First-principles data

Sn3GeO8 (Immm), +1% biaxial strain in the (100) plane
functional: HSE06@PBE
calculated minimum vertical band gap: 2.687 eV

Ga2NCl (P-6m2)
functional: r²SCAN+rVV10
calculated minimum vertical band gap: 0.708 eV

Sc2SeTe2 (R-3m)
functional: r²SCAN+rVV10
remark: doubtful: the gap is so narrow that the bands may be crossed or inverted
calculated minimum vertical band gap: 1.026 eV

Lu2YLaO6 (P-3m1)
functional: GGA-PBEsol
calculated minimum vertical band gap: 3.056 eV

Zr3Ge3N8 (Imm2), -1% uniaxial strain along [001]
functional: GGA-PBE
calculated minimum vertical band gap: 1.084 eV

SnSSe (Cm), +1.6% biaxial strain in the (001) plane
functional: HSE06@PBE
calculated minimum vertical band gap: 1.501 eV

3C-AlN, -2% biaxial strain in the (111) plane
functional: LDA
calculated minimum vertical band gap: 4.343 eV
experiment: AlN (F-43m): smallest direct gap 5.93 eV (film, spectroscopic ellipsometry)

H2CdO2 (Cm)
functional: HSE06@PBE
calculated minimum vertical band gap: 3.314 eV

Sc3YO6 (R3), +2.4% uniaxial strain along [0001]
functional: GGA-PBE
calculated minimum vertical band gap: 4.314 eV

ZnGeO2 (C2/m)
functional: HSE06@PBE
calculated minimum vertical band gap: 2.550 eV

AlVO4 (Cmmm)
functional: GW (G0W0 from PBEsol)
calculated minimum vertical band gap: 1.479 eV

PdLi2Se2 (Immm)
functional: r²SCAN0
calculated minimum vertical band gap: 2.887 eV